Computed values

When orthorhombic Cs2(NO2)Cl in No. 26 is calculated with HSE06+D3, the computed Eg^dir is 4.56 eV, the calculated density is 3.86 g/cm³ and the energy above the convex hull of competing phases is 15 meV atom⁻¹. When rhombohedral BiBr3 in No. 167 is calculated with DD-RSH-CAM with spin-orbit coupling, the computed band gap is 1.8 eV. We ran r2SCAN+D4 on orthorhombic CdI3 in No. 59 and found that its magnetization M is 0.0 μ_B/atom. We ran PBE on Ti4Mo3Zn in P4mm and found that its calculated density is 7.04 g/cm³, its energy above the convex hull of competing phases is -2 meV atom⁻¹, its E_coh is 5.28 eV/atom and its electronic DOS g(EF) is 1.19 per eV per atom. When cubic VMo7 in No. 229 is calculated with LDA, the TDDFT absorption depth at 30.4 nm is 5.1 nm, the TDDFT absorption depth at 58.4 nm is 6.3 nm, the 30.4 nm reflectivity calculated with time-dependent DFT is 5.41 % and the 58.4 nm reflectivity calculated with time-dependent DFT is 32.9 %. When cubic CuAu2Zn in No. 225 is calculated with r2SCAN, the computed band gap is 0.0 eV. When monoclinic WB2O6 in No. 8 is calculated with at 0 K, PBEsol, the maximum rij^S is 17.63 pm/V, the largest n³r at constant strain is 90.8 pm/V and the highest ratio of constant-strain n³r to relative permittivity along the field is 16.22 pm/V. When rhombohedral Li8ZrO6 in No. 148 is calculated with a calculation of effective masses (r2SCAN on HSE06's structure, without spin-orbit coupling), the hole effective mass in the lightest direction is 1.97 m_e, the effective hole mass mh* along the direction of largest mass is 4.25 m_e, the separation ΔE between the top valence band and the next lower band at the hole band edge is 0.05 eV, the smallest splitting between the lowest and next conduction bands near the conduction band minimum is 0.07 eV and the smallest energy separation to the next band among states near the valence band maximum is 0.00 eV. We ran r2SCAN on Rb2Ni3S4 in Fmmm and found that its cell volume per atom is 22 Å³ per atom. When Cs3Sb2I9 (P-3m1) is measured, the volume is 46.04 Å³/atom (diffraction). When Cs3Sb2I9 in R3m is calculated with r2SCAN+rVV10, the cell volume per atom is 45 Å³ per atom. Experimentally, Cs2NaInF6 (Fm-3m) has a density of 4.87 g/cm³ (K2NaCrF6 type, X-ray density). When elpasolite Cs2NaInF6 is calculated with r2SCAN, the calculated density is 4.90 g/cm³, the energy above the convex hull of competing phases is -42 meV atom⁻¹ and the E_coh is 4.03 eV/atom. We ran r2SCAN+rVV10 on trigonal Mg2Ru(CN)6 in No. 162 and found that its formation enthalpy is -0.3 eV/atom. When hexagonal Ti5Pb3O in No. 193 is calculated with r2SCAN, the formation enthalpy is -0.7 eV/atom. We ran r2SCAN, averaged at 300 K on tetragonal MgGeN2 in No. 122 and found that its mean hole effective mass mh* is 1.15 m_e. We ran r2SCAN on delta-Ni2Al3 and found that its computed band gap is 0.0 eV. We ran r2SCAN+U+rVV10 on cubic Cs2NiVBr6 in No. 225 and found that its electron effective mass is 1.81 m_e. When orthorhombic LiBF4 in No. 31 is calculated with PBEsol, the piezoelectric coefficient e33 along the direction of its maximum is 0.27 C m⁻², the highest longitudinal piezoelectric charge constant is 8.2 pC/N, the maximum piezoelectric voltage constant g33 is 133.4 mV m/N, the maximum shear piezoelectric coefficient is 15.9 pC/N, the dh is 2.9 pC/N and the largest squared coupling factor of the longitudinal thickness mode is 2.6 %. We ran HSE06 on monoclinic Cu2Ga2Te3S in No. 5 and found that its computed band gap is 1.5 eV. When orthorhombic La2MgO4 in No. 64 is calculated with HSE06, the computed band gap is 4.7 eV. We ran r2SCAN with spin-orbit coupling on monoclinic BiCuHgSe3 in No. 7 and found that its CBM Rashba splitting parameter calculated with r²SCAN is 0.97 eV Å, its αR (VBM, r2SCAN) is 0.45 eV Å and its valley splitting Δv of the valence band edge at the r²SCAN level is 0.000 meV. We ran r2SCAN on tetragonal Ag2CdZn in No. 123 and found that its calculated density is 9.56 g/cm³, its energy above the convex hull of competing phases is 9 meV atom⁻¹, its E_coh is 2.12 eV/atom and its electronic DOS g(EF) is 0.23 per eV per atom. We ran r2SCAN+rVV10 on hexagonal CaZnSn in No. 186 and found that its formation enthalpy is -0.6 eV/atom. We ran TASK on tetragonal zircon BiVO4 in No. 141 and found that its computed Eg^dir − Eg (TASK) is 0.00 eV. When trigonal Ac2Hf3O9 in No. 165 is calculated with r2SCAN, the calculated density is 9.04 g/cm³, the energy above the convex hull of competing phases is 51 meV atom⁻¹ and the E_coh is 7.45 eV/atom.